Simulation summary

Crystal, Space group, System, Theory, Remark, Result, experiment
ordered GeS0.5Se0.5, P21/m, "2D form, 1 monolayer", rVV10, -, ionization energy 4.9 eV, "GeS0.5Se0.5 (alloy, Pnma): ionisation energy = 5.6 eV (XPS)"
ordered TiGe0.5Si1.5, C2, "(100) slab, thickness t = 8.4 Å", DFT-PBEsol, -, density of states within about 0.2 eV of the Fermi energy 0.483 states/eV per atom, -
GeSb2SeTe3, -, "neutral selenium-on-antimony antisite (site 1 of 2) in a sheet, pure-element reservoirs, 28-atom supercell", DFT-PBE, -, formation energy 0.9 eV, -
In5GaP3As3, Cm, -, PET-OMAD-S (machine-learned potential), -, polycrystalline P-wave velocity 4.364 km/s; polycrystalline shear wave velocity 2.352 km/s; Debye temperature derived from elastic moduli 264.4 K, -
InAs, -, -, GFN1-xTB (tight binding), -, volume per atom 28 Å^3/atom, volume = 27.79 Å³/atom (diffraction)
TiNbN2, P-6m2, "neutral Nb-on-Ti antisite, 36-atom cell, from the pure elements", DFT (LDA), doubtful: it includes the strain energy of another functional's geometry, formation energy 0.9 eV, -
GdYBr6, C2, "sheet, 1 layer", PBE+D3(BJ), -, E_vac − E_CBM 5.1 eV, -
TaNb2CN2, Immm, "neutral vacant niobium site, pure-element reservoirs, 30-atom supercell", MACE-MPA-0 (machine-learned potential), -, formation energy 0.9 eV, -
InGaS2, R3m, "sheet, 2 layers", HSE06@PBE, -, calculated bandgap 2.2 eV, -
Co3Cu2, C2/m, "(001) surface, 7.9 Å film", DFT-PBEsol, -, mean distance to the closest neighbouring atom 2.383 Å; distance between the top and bottom atomic planes of the slab 7.010 Å; closest atom–atom distance 2.352 Å, -
MoSeTe, -, sheet, DFT-PBEsol, doubtful, E_vac − E_CBM 4.8 eV, -
AlB2-type YB2, P6/mmm, "(11-20) slab, thickness t = 8.2 Å", DFT-PBEsol, -, vacuum work function 3.1 eV, -
MnP-type PdSi, Pnma, "Al substituting for Si, 1 in 16", PET-OMAD-S (machine-learned potential), -, substitution energy E_sub -0.6 eV, -
ordered Ta0.5Nb0.5Al3, P4/mmm, "mercury substitutional on aluminum (next to 8 Al and 4 Ta), 1-in-24 replacement", DFT-PBEsol, doubtful: it includes the strain energy of another functional's geometry, substitution energy E_sub 1.3 eV, -
TaPbSe2, P-6m2, "tungsten substitutional on tantalum, W doping level: 11.1%", DFT-PBE, doubtful, density of states within about 0.4 eV of the Fermi energy 0.343 states/eV per atom, -
AlN, Fm-3m, "(110) slab, thickness t = 12.9 Å", DFT-r2SCAN, doubtful: it includes the strain energy of another functional's geometry, surface formation energy 3.5 J/m^2, -
NaAuF4, I4/mcm, -, HSE06@PBE, -, calculated largest Eg near the Fermi energy 4.101 eV; calculated HOMO-LUMO energy gap ΔEHL 4.101 eV, -
TaNb3As3P, P1, -, PET-MAD-S 1.6 (machine-learned potential), -, B0 159 GPa, -
SnSi5C6, P3m1, "boron substitutional on carbon (site 1 of 6), 1-in-18 replacement", DFT-PBE, doubtful, net spin magnetic moment per cell 0.183 μB; max. atomic spin moment ms 0.015 μB, -
ordered PbSe0.2Te0.8, C2/m, -, DFT-PBE, -, lowest optical phonon frequency at Γ (imaginary shown as negative) 21.64 cm^-1, -
ordered InP0.6Sb0.4, Imm2, -, DFT-r2SCAN, -, volume per atom 29 Å^3/atom, -
InSbSeTe2, R3m, -, r2SCAN+D3(BJ), doubtful, effective mass of electrons 0.22 mₑ, -
K4ZnP2, R-3m, "neutral vacant potassium site (10-fold site), 28-site supercell", DFT-PBE, -, calculated largest Eg near the Fermi energy 0.959 eV; calculated HOMO-LUMO energy gap ΔEHL 0.000 eV, -
Sc2Te3, R-3m, "2D form, 3-layer slab", DFT-HSE06, -, E_vac − E_CBM 4.6 eV, -
BN, I-4m2, "silicon substitutional on boron, doped with 25% silicon and biaxially strained by -2% in the (001) plane", GFN1-xTB (tight binding), doubtful: it relaxed to a cell whose proportions differ from the given one's by over 8%, calculated largest Eg near the Fermi energy 3.145 eV; calculated HOMO-LUMO energy gap ΔEHL 0.000 eV, "undoped BN (hexagonal, P63/mmc): band gap = 5.8 eV (298 K)"
SnGe, P4/nmm, -, DFT-PBE, -, unit-cell parameter a 3.715 Å; c 6.935 Å, -
beta-GaTe, -, -, vdW-DF-cx, doubtful: it includes the strain energy of another functional's geometry, E_f -0.3 eV/atom, "GaTe (C2/m): formation enthalpy = -78.8 kJ/mol (298 K, calorimetry)"
rock-salt ZnO, -, "(001) slab, thickness t = 4.3 Å", MS2, -, ionization energy 5.3 eV, ZnO (P63mc): ionisation energy = 8 eV (approximate)
Sc2TiSiO7, Cm, "(010) slab, thickness t = 13.0 Å", HSE03, -, ionization energy 7.2 eV, -
wurtzite HgTe, P63mc, "(10-10) slab, thickness t = 4.0 Å", DFT-r2SCAN, -, ionization energy 5.2 eV, HgTe (F-43m): ionisation energy = 5.5 eV (photoelectric threshold)
GeCo, Pm-3m, -, DFT (LDA), -, magnetic moment 0.3 Bohr magnetons per atom, -
PbS, -, "(001)-cut slab, roughly 15 Å in thickness, outermost Pb sites occupied by Sn", DFT-HSE06, -, E_vac − E_CBM 3.7 eV, -